Calculated properties

shandite Co₃S₂Sn₂
functional: GGA-PBE
D(E) averaged from about 0.4 eV below to about 0.4 eV above EF: 0.541 states/eV per atom
spin polarization around the Fermi energy: 16.42 %
largest on-site spin moment: 0.226 μ_B
observed: ordered moment 0.3 μB (rhombohedral shandite, for Co, earlier transport measurements as cited)

δ′-NbN (P63/mmc)
functional: GGA-PBEsol
D(E) averaged from about 0.4 eV below to about 0.4 eV above EF: 0.206 states/eV per atom

cubic Laves phase LuAl2 (Fd-3m)
functional: SCAN
D(E) averaged from about 0.4 eV below to about 0.4 eV above EF: 0.477 states/eV per atom

TiWAl4 (Amm2), Hf substituting for Ti, 25% Hf
functional: GGA-PBE
D(E) averaged from about 0.4 eV below to about 0.4 eV above EF: 0.557 states/eV per atom

CaMg₁₄Nb (P6̄m2), neutral vacant Mg site (next to 2 Ca and 10 Mg), 48-atom supercell
functional: GGA-PBEsol
D(E) averaged from about 0.4 eV below to about 0.4 eV above EF: 0.587 states/eV per atom

Ga3Al3N5P (P3m1), Zn substituting for Al (site 2 of 3), 1 in 9
functional: optB88-vdW
D(E) averaged from about 0.4 eV below to about 0.4 eV above EF: 0.039 states/eV per atom

Rh (Fm3̄m), neutral B interstitial defect, 27-atom supercell
functional: r²SCAN
D(E) averaged from about 0.4 eV below to about 0.4 eV above EF: 1.312 states/eV per atom

GaGeIn₈La₆ (I4/m)
functional: revPBE
D(E) averaged from about 0.4 eV below to about 0.4 eV above EF: 0.632 states/eV per atom

AlB2-type B₂Nb, neutral vacant Nb site, 24-atom supercell
functional: GGA-PBEsol
D(E) averaged from about 0.4 eV below to about 0.4 eV above EF: 0.246 states/eV per atom

CN₂Zr₃ (I4/mmm)
functional: GGA-PBEsol
D(E) averaged from about 0.4 eV below to about 0.4 eV above EF: 0.257 states/eV per atom

C₄MoTaV₂ (C2/m)
functional: r2SCAN+D3(BJ)+SOC
D(E) averaged from about 0.4 eV below to about 0.4 eV above EF: 0.461 states/eV per atom

CNNbTi (P1̄)
functional: vdW-DF-C09
D(E) averaged from about 0.4 eV below to about 0.4 eV above EF: 0.350 states/eV per atom